First-principles data

formula  symmetry  system  theory  remark  result  lab value
TiSe2  I41/amd  -  PBEsol  doubtful  near-Fermi-level density of states (DOS, window half-width ≈ 0.2 eV) 0.437 states/eV per atom  -
hexagonal ReB2  P63/mmc  +0.5% uniaxial strain along [0001]  WC  -  near-Fermi-level density of states (DOS, window half-width ≈ 0.2 eV) 0.215 states/eV per atom  -
Pd  Fm-3m  -1.2% uniaxial strain along [001]  LDA  -  near-Fermi-level density of states (DOS, window half-width ≈ 0.2 eV) 2.120 states/eV per atom; average vF 3.014 10⁵ m/s; direction-averaged Drude plasma frequency 7.504 eV; ħω_p,ab 7.525 eV; Drude ħω_p (c-axis component) 7.462 eV; directionally averaged resistivity–mean free path product 4.014 10⁻¹⁶ Ω m²  unstrained Pd (Fm-3m): plasma energy 6.5 eV (crystalline, Drude fit), plasma energy 5.46 eV (Drude fit by eye to infrared optical constants)
δ-Al3Ni2  -  at 2 GPa  PBEsol  -  near-Fermi-level density of states (DOS, window half-width ≈ 0.2 eV) 0.260 states/eV per atom; direction-averaged Drude plasma frequency 5.421 eV; ħω_p,ab 5.809 eV; Drude ħω_p (c-axis component) 4.548 eV; directionally averaged resistivity–mean free path product 13.29 10⁻¹⁶ Ω m²; basal-plane resistivity scaling figure of merit (ρ0λ) 11.62 10⁻¹⁶ Ω m²  -
nickeline (NiAs)  P63/mmc  at 8 GPa  PBEsol  -  near-Fermi-level density of states (DOS, window half-width ≈ 0.2 eV) 0.507 states/eV per atom; average vF 6.128 10⁵ m/s; shear modulus (VRH average) 59.39 GPa; modulus of elasticity (Hill average) 161.5 GPa; single-crystal elastic constant C11 254.5 GPa; single-crystal elastic constant C12 176.8 GPa  -
Ni3Si  Pm-3m  -  r2SCAN  doubtful  near-Fermi-level density of states (DOS, window half-width ≈ 0.2 eV) 0.469 states/eV per atom  -
AuCu3-type ScPd3  -  -  r2SCAN  -  near-Fermi-level density of states (DOS, window half-width ≈ 0.2 eV) 0.562 states/eV per atom; average vF 4.106 10⁵ m/s; direction-averaged Drude plasma frequency 4.930 eV; directionally averaged resistivity–mean free path product 11.70 10⁻¹⁶ Ω m²  -
B2 CoAl  Pm-3m  at 6 GPa  AM05  -  near-Fermi-level density of states (DOS, window half-width ≈ 0.2 eV) 0.380 states/eV per atom; average vF 3.069 10⁵ m/s  -
NiAs-type PtSn  No. 194  -3.6% biaxial strain in the (0001) plane  r2SCAN  -  near-Fermi-level density of states (DOS, window half-width ≈ 0.2 eV) 0.397 states/eV per atom; average vF 8.665 10⁵ m/s; direction-averaged Drude plasma frequency 7.331 eV; ħω_p,ab 7.856 eV; Drude ħω_p (c-axis component) 6.149 eV; directionally averaged resistivity–mean free path product 10.26 10⁻¹⁶ Ω m²  -
cubic LiRhAl2  No. 225  -  vdW-DF-cx  -  near-Fermi-level density of states (DOS, window half-width ≈ 0.2 eV) 0.370 states/eV per atom; average vF 8.137 10⁵ m/s  -
LiGaSb  P63mc  on the lattice of LiGaGe  PBE  -  near-Fermi-level density of states (DOS, window half-width ≈ 0.2 eV) 0.435 states/eV per atom  -
α-NbPd3  -  +1.2% shear strain between [001] and [110]  BLYP  -  near-Fermi-level density of states (DOS, window half-width ≈ 0.2 eV) 0.501 states/eV per atom; average vF 4.546 10⁵ m/s  -